Simulation summary

When CoCrNiPt [Pmmm, orthorhombic] is calculated with HSE06, the density of states within about 0.4 eV of the Fermi energy is 0.445 states/eV per atom, the spin polarization P close to the Fermi level is 1.02 % and the maximum site-projected spin moment is 3.691 μB.
When a germanium-for-silicon substitution in Pt2Si2Zn [C2/m, monoclinic] (25% Ge doping) is calculated with HSE06, the density of states within about 0.4 eV of the Fermi energy is 0.226 states/eV per atom.
We ran LDA on a molybdenum-for-cobalt substitution in B2 AlCo (1 in every 16 substituted) and found that its density of states within about 0.4 eV of the Fermi energy is 0.553 states/eV per atom.
We ran SG4 on SiTiZr [P31m, trigonal] and found that its density of states within about 0.4 eV of the Fermi energy is 0.774 states/eV per atom.
When a neutral Zr-on-Hf antisite (next to 9 Hf and 5 Pd) in Hf3ZrPd2 [P4mm] (24-atom cell) is calculated with r2SCAN, the density of states within about 0.4 eV of the Fermi energy is 0.642 states/eV per atom.
We ran PBEsol on Y7Pd2S2 [Imm2] and found that its density of states within about 0.4 eV of the Fermi energy is 0.926 states/eV per atom.
When a neutral iridium-site vacancy (site 1 of 2) in Ir2Ni [Pnma, orthorhombic] (24 atoms/cell) is calculated with r2SCAN+SOC, the density of states within about 0.4 eV of the Fermi energy is 1.255 states/eV per atom.
We ran r2SCAN on Zr3S [P1] and found that its density of states within about 0.4 eV of the Fermi energy is 0.735 states/eV per atom.
We ran vdW-DF3-opt2 on CoGeSc2Si [C2/m, monoclinic] and found that its density of states within about 0.4 eV of the Fermi energy is 0.654 states/eV per atom.
When a neutral fluorine-site vacancy (next to 1 Al and 1 Co) in Al2CoF9 [P-3m1, trigonal] (36 atoms/cell) is calculated with r2SCAN, the density of states within about 0.4 eV of the Fermi energy is 0.134 states/eV per atom, the spin polarization P close to the Fermi level is -100 %, the total spin moment m_s of the cell is 11 μB and the maximum site-projected spin moment is 3.139 μB.
When a lead-for-gallium substitution in C2GaHf4Se [P-6m2, hexagonal] (1 in every 4 substituted) is calculated with HSE06, the density of states within about 0.4 eV of the Fermi energy is 0.188 states/eV per atom.
When Co6MnP4 [P-6m2, hexagonal] is calculated with HSE06, the density of states within about 0.4 eV of the Fermi energy is 0.209 states/eV per atom, the spin polarization P close to the Fermi level is 42.23 % and the maximum site-projected spin moment is 4.210 μB.
We ran r2SCAN on a ruthenium-for-iron substitution in Co2FeGa2Ir2Mn [P-4m2, tetragonal] (1 in every 4 substituted) and found that its density of states within about 0.4 eV of the Fermi energy is 0.385 states/eV per atom, its spin polarization P close to the Fermi level is 21.38 %, its total spin moment m_s of the cell is 36.84 μB and its maximum site-projected spin moment is 3.499 μB.
When S8V5 [C2/m, monoclinic] is calculated with r2SCAN, the density of states within about 0.4 eV of the Fermi energy is 0.498 states/eV per atom, the spin polarization P close to the Fermi level is 17.53 % and the maximum site-projected spin moment is 1.698 μB. When S8V5 (C2/m) is measured, the ordered moment is 1.5 μB (for V, neutron diffraction).
We ran OFR2 on Ba2GaPt3 [Pmm2, orthorhombic] and found that its density of states within about 0.4 eV of the Fermi energy is 0.511 states/eV per atom.
We ran HSE06 on a sulfur-for-oxygen substitution (site 5 of 7) in LaO7Ti3 [P2_1/m, monoclinic] (1 in every 28 substituted) (remark: doubtful: the average over energy may be far from the value at the Fermi level itself, and can even change the other way) and found that its density of states within about 0.4 eV of the Fermi energy is 0.030 states/eV per atom.
When Ba2Mg6In [C2/m] is calculated with HISS, the density of states within about 0.4 eV of the Fermi energy is 0.491 states/eV per atom.
When an antimony-for-germanium substitution (4-fold site) in BaGe3Ir [I4mm, tetragonal] (1 in every 15 substituted) is calculated with HSE06, the density of states within about 0.4 eV of the Fermi energy is 0.288 states/eV per atom.
When Ge3Sc5 [P6_3/mcm, hexagonal] is calculated with r2SCAN, the density of states within about 0.4 eV of the Fermi energy is 0.576 states/eV per atom.
When Mg3Sn3Ta2Zn3Zr [P-1, triclinic] is calculated with r2SCAN, the density of states within about 0.4 eV of the Fermi energy is 0.477 states/eV per atom, the polycrystalline shear modulus in the Voigt-Reuss-Hill approximation is 54.66 GPa, the isotropic Young's modulus in the Voigt–Reuss–Hill (VRH) scheme is 138.2 GPa, the highest Γ-point phonon frequency of the simulation cell is 319.8 cm⁻¹, the enthalpy of mixing ΔH_mix from the Pmmm end members MgZrZnSn and MgTaZnSn is 2.226 meV atom⁻¹ and the Poisson's ratio from the Hill-averaged bulk and shear moduli is 0.264.
When a tin-for-indium substitution (4-fold site) in Ba2GaIn3Mg4 [C222, orthorhombic] (1 in every 9 substituted) is calculated with r2SCAN, the density of states within about 0.4 eV of the Fermi energy is 0.562 states/eV per atom.
When a rubidium-for-barium substitution (site 1 of 2) in 9R-BaO3Ru [R-3m, rhombohedral] (16.7% Rb doping) is calculated with rev-vdW-DF2, the density of states within about 0.4 eV of the Fermi energy is 0.571 states/eV per atom.
When Se substituting for S (site 2 of 5) in Hf2TaS5Te [P1] (1 in 20) is calculated with vdW-DF-C09 (remark: doubtful: the cells may differ in a second way, such as a distortion that only some of them made, so their differences needn't come from the stated change), the density of states within about 0.4 eV of the Fermi energy is 0.276 states/eV per atom.
When HfTaS2Se2 [Cm] is calculated with r2SCAN, the density of states within about 0.4 eV of the Fermi energy is 0.323 states/eV per atom.